Computed values

| Compound | Space group | System | Method | Result | experiment |
|---|---|---|---|---|---|
| monoclinic Ag2HgGeS4 | Pc, monoclinic | temperature: 300 | Boltzmann equation in the hybrid HSE06 | orientationally averaged κph at room temperature from the BTE with HSE06 force constants 0.53 W/mK; lattice contribution to the thermal conductivity at room temperature, minimized over direction (Boltzmann equation, HSE06 hybrid functional) 0.512 W/mK; κL,max/κL,min at room temperature (HSE06, BTE) 1.08; average phonon linewidth as a percentage of frequency at room temperature from a BTE calculation at the HSE06 level 6.95 %; relative coherence contribution to the lattice thermal conductivity at room temperature (BTE, HSE06) 24.61 % | - |
| tetragonal HfNi2 | I4/mmm, tetragonal | - | r2SCAN meta-GGA | r.m.s. velocity on the Fermi surface 3.87 10⁵ m/s; plasma frequency along the a axis 5.25 eV; plasma frequency along the b axis 5.25 eV; plasma frequency ωp along c 3.23 eV | - |
| monoclinic Y2MnFeO6 | P2_1/c, monoclinic | - | r2SCAN meta-GGA | formation energy from the elements -2.9 eV/atom | - |
| monoclinic CaCoSi2 | P2_1/m, monoclinic | - | r2SCAN meta-GGA | formation energy from the elements -0.5 eV/atom | - |
| orthorhombic BaNi2Sc8O15 | Cmc2_1, orthorhombic | - | r2SCAN+U | fraction of the positive contribution to thermal expansion canceled by modes with negative Grüneisen parameters at room temperature (r2SCAN+U) 0.00 %; average linear thermal expansion coefficient at room temperature from r2SCAN+U in the full quasi-harmonic approximation 8.0 ppm/K | - |
| orthorhombic BiTa2O6F | Imma, orthorhombic | - | G₀W₀@r2SCAN (with r2SCAN's spin-orbit coupling added) | calculated Eg^dir (G0W0+SOC) 3.57 eV; calculated ΔEg (direct minus fundamental, SOC-corrected G0W0) 0.03 eV | - |
| orthorhombic ZnAlSbTe | Pmm2, orthorhombic | - | HSE06 hybrid DFT | magnetization M 0.0 Bohr magnetons per atom | - |
| monoclinic Y6As5 | C2/m, monoclinic | - | r2SCAN meta-GGA | magnetization M 0.0 Bohr magnetons per atom | - |
| tetragonal In2AlSb3 | I-4m2, tetragonal | temperature: 300, mass of: In, mass: 69.7 | Boltzmann equation in r2SCAN+rVV10, with In's mass set to 69.7 | relative coherence contribution to the lattice thermal conductivity at room temperature (BTE, r2SCAN, one element's mass changed) 0.47 %; relative weight of four-phonon processes in the scattering of heat-conducting phonons at room temperature after changing the mass of one atomic species (r2SCAN Boltzmann transport) 29.8 %; phonon MFP at 50% κL accumulation at room temperature from the r2SCAN BTE with the atomic mass of one element modified 417.2 nm; lattice thermal conductivity along the a axis at room temperature from the Boltzmann transport equation in r2SCAN with the atomic mass of one element changed 19.98 W/mK; κL along b at room temperature (r2SCAN, phonon BTE, modified mass for one element) 19.98 W/mK; lattice thermal conductivity along the c axis at room temperature (BTE, r2SCAN, one element's mass modified) 12.24 W/mK | - |
| hexagonal Ca3SbBO3 | P6_3/mmc, hexagonal | - | r2SCAN with independent particles and HSE06's gap | reciprocal dispersive power 8.2; polarization anisotropy of the absorption onset 0.01 eV; independent-particle electronic dielectric constant 5.06; maximum theoretical power conversion efficiency (PCE) of a solar absorber layer 500 nm thick 2.4 %; abs. coeff. (589 nm) 0.00 per μm | - |
| SrTe2 | I4/mcm | - | strained cells' levels (r2SCAN, without spin-orbit coupling) | DP constant for holes 2.8 eV | - |
| cubic ScMg2Zn | F-43m, cubic | - | r2SCAN meta-GGA | cell volume per atom 20 Å³/atom | - |
| orthorhombic Y7In3N2 | Cmmm, orthorhombic | - | r2SCAN meta-GGA | cell volume per atom 23 Å³/atom | - |
| monoclinic HfZrS6 | Pm, monoclinic | temperature: 300 | Boltzmann equation in the hybrid HSE06+D3 | orientationally averaged κph at room temperature from the BTE with HSE06 force constants 12.84 W/mK; lattice contribution to the thermal conductivity at room temperature, minimized over direction (Boltzmann equation, HSE06 hybrid functional) 2.24 W/mK; κL,max/κL,min at room temperature (HSE06, BTE) 10.54; average phonon linewidth as a percentage of frequency at room temperature from a BTE calculation at the HSE06 level 0.93 %; relative coherence contribution to the lattice thermal conductivity at room temperature (BTE, HSE06) 0.74 % | - |
| 3C-GaP | - | - | r2SCANh, of the electrons alone, at long wavelengths | birefringence δ 0.000; RI 2.981 | refractive index 3.02 |
| orthorhombic Sc2TiO5 | Cmc2_1, orthorhombic | - | r2SCAN, of the electrons alone, at long wavelengths | birefringence δ 0.037; RI 2.097 | - |
| monoclinic BaY2F8 | C2/m, monoclinic | - | HSE06, on the structure from r2SCAN | optical dielectric constant ε∞ calculated with HSE06 2.37 | - |
| Ba7As3 | P63mc | - | r2SCAN meta-GGA | cell volume per atom 43 Å³/atom | - |
| orthorhombic Y3InS6 | Pnnm, orthorhombic | - | r2SCAN meta-GGA | bulk modulus K 85 GPa | - |
| MgAl2Si2 | P-3m1 | (0001) surface | r2SCAN meta-GGA | work function 3.0 eV | - |
| Ta2NiRh5 | Pbam | - | revTPSS | formation energy from the elements -0.6 eV/atom | - |
| CaMgF4 | P21/c | (012) surface | r2SCAN meta-GGA | surface formation energy 0.7 J/m^2 | - |
| (010)-oriented monoclinic Na4GaAl2Si3O12Br surface | Cc, monoclinic | - | r2SCAN meta-GGA | surface formation energy 1.0 J/m^2 | - |
| monoclinic SrTiGeO5 | P2_1/c, monoclinic | - | AMSET without the carriers' screening of phonons (r2SCAN's bands fitted to HSE06's, with spin-orbit coupling) | Fröhlich scattering fraction for holes in the impurity-free crystal at 900 K 97 %; thermoelectric power factor (PF) anisotropy ratio, best/worst axis, with hole doping optimized for the best axis (AMSET, T = 900 K) 3.5; doping-optimised p-type AMSET power factor along the most favourable axis at 900 K 2.5 μW/(cm K²); σ (p = 10¹⁹ cm⁻³, 900 K, AMSET) 0.00 S/cm; AMSET-calculated mobility at 900 K for a hole concentration of 10¹⁹ cm⁻³ 0.0 cm²/(V s) | - |